Computed values

Y2GaIrW2O12 (Pc)
functional: hybrid DFT (HSE06)
calculated band gap: 2.41 eV

KIn3Cl4 (R3m), (11-20) face
functional: r2SCAN+rVV10
surface energy: 0.20 J/m²

LiInO2 (Fd-3m)
functional: r2SCAN+rVV10
shear modulus: 51 GPa
Young's modulus: 133 GPa

ZnNiMnO4 (P4_122)
functional: r2SCAN+U
volume: 10.1 Å³ per atom

Mg4VS5 (I4/m)
functional: r2SCAN+rVV10
bulk modulus: 85 GPa

CuBr (P6_222)
functional: HSE06+D3
volume: 20.1 Å³ per atom
observed: CuBr (F-43m): volume = 23.09 Å³/atom (diffraction)

Ba3(O2)4 (P-1)
functional: r2SCAN+rVV10
net moment: 0.00 μB per atom

Hf4Zr2TlPbB10 (P3m1)
functional: DFT (r2SCAN)
density: 10.55 g/cm³
energy above competing phases: 46 meV/atom
cohesive energy: 6.64 eV/atom
states at Fermi level: 0.19 per eV per atom

SiTe2 (R3)
functional: DFT (r2SCAN)
electronic permittivity by r2SCAN: 7.46

RhTi3V4S14 (P3)
functional: DFT (r2SCAN)
largest atomic moment: 1.41 μB
magnetisation: 0.09 T
lead of parallel spins over the best other order: -20 meV per magnetic atom

In3GaN4 (I-42m)
functional: HSE06+D3
energy of formation: -0.14 eV per atom

Cu24Ge7Se (Imm2)
functional: DFT (PBEsol)
density: 8.89 g/cm³
energy above competing phases: 29 meV/atom
states at Fermi level: 0.25 per eV per atom

PtSO4 (Pccm)
functional: DFT (r2SCAN)
net moment: 0.00 μB per atom

PdAl4F15 (C2)
functional: DFT (r2SCAN)
bulk modulus: 50 GPa

Ba2SrLa5Ga12 (Pmm2)
functional: r2SCAN+rVV10
bulk modulus: 41 GPa

RhSnCl5 (P2_1/c)
functional: HSEsol
net moment: 0.00 μB per atom